First-principles data

[rVV10] CBrN [Imm2, No. 44] (remark: without LO-TO splitting): highest optical phonon frequency at Γ = 2163 cm⁻¹ [experiment: CBrN (Pmmn): highest zone-centre phonon 2190 cm⁻¹ (polycrystal, 78 K, Raman)]
[SevenNet-l3i5 (machine-learned potential)] Ni6MnFe5 [Immm, No. 71] (remark: without LO-TO splitting): highest optical phonon frequency at Γ = 273 cm⁻¹
[PBEsol] In2Au3Pd2 [C2/m, No. 12] (remark: without LO-TO splitting): highest optical phonon frequency at Γ = 169 cm⁻¹
[GAM] Al7Cd [Fm-3m, No. 225] (remark: without LO-TO splitting): highest optical phonon frequency at Γ = 361 cm⁻¹